Computed values

In experiments on In2Se3 (R-3m), the volume is 27.85 Å³/atom (diffraction). According to r2SCAN+rVV10, In2Se3 in Cm has an average volume per atom of 26.0 Å3/atom. Measurements on Co2N (Pnnm) find a volume of 9.52 Å³/atom (diffraction). At the r2SCAN level, Co2N in Pn-3m shows an average volume per atom of 12.0 Å3/atom. According to r2SCAN+rVV10, BeNiHfS4 in No. 156 has an average volume per atom of 17.6 Å3/atom. At the r2SCAN+rVV10 level, KPbP in No. 186 shows an average volume per atom of 30.6 Å3/atom. According to r2SCAN+rVV10, Ag2BiGeO5 in No. 2 has an average volume per atom of 14.4 Å3/atom. According to HSE06+D3, BaMg2SbAs in No. 62 has an average volume per atom of 27.0 Å3/atom. According to r2SCAN, Nb5Co4Ge in No. 8 has an average volume per atom of 14.6 Å3/atom. At the r2SCAN+rVV10 level, Pd2O(SO4) in No. 2 shows an average volume per atom of 12.1 Å3/atom. At the r2SCAN level, BaSr7Ti4Tc4O24 in P4/mmm shows an average volume per atom of 12.2 Å3/atom. According to r2SCAN+rVV10, Th5CdAs2Se2 in R-3m has an average volume per atom of 27.4 Å3/atom. According to r2SCAN+rVV10, lanthanum tritelluride in No. 63 (without spin polarization) has an average volume per atom of 32.3 Å3/atom. At the r2SCAN+rVV10 level, CoSb2Te5 in No. 1 shows an average volume per atom of 29.8 Å3/atom. At the r2SCAN+U level, Cr2VO5 in No. 14 shows an average volume per atom of 9.8 Å3/atom. At the r2SCAN level, Tm3Rh8Sb4 in No. 225 shows an average volume per atom of 17.7 Å3/atom. At the r2SCAN level, Na2Mg3Pb2 in Pmma shows an average volume per atom of 28.5 Å3/atom. At the r2SCAN level, KCaGd2Y3O5Cl6 in No. 8 shows an average volume per atom of 23.2 Å3/atom. According to r2SCAN, Li2Zr2TaN5 in C2 has an average volume per atom of 11.1 Å3/atom. Experimentally, InVO4 (Cmcm) has a volume of 13.53 Å³/atom (diffraction). At the r2SCAN level, indium orthovanadate in No. 65 shows an average volume per atom of 11.2 Å3/atom. According to r2SCAN+U, YMoO3 in No. 161 has an average volume per atom of 13.0 Å3/atom. According to r2SCAN+rVV10, CdAlGeAs3 in No. 17 has an average volume per atom of 24.1 Å3/atom. Experimentally, GeSe (Pnma) has a volume of 22.57 Å³/atom (diffraction). According to r2SCAN+rVV10, orthorhombic germanium monoselenide has an average volume per atom of 23.7 Å3/atom. According to r2SCAN+rVV10, Ru2InSb5 in No. 7 has an average volume per atom of 22.8 Å3/atom. According to PBEsol, YHfRuO6 in No. 163 has an average volume per atom of 12.7 Å3/atom. At the r2SCAN level, Zn2InAsN4 in No. 121 shows an average volume per atom of 12.3 Å3/atom.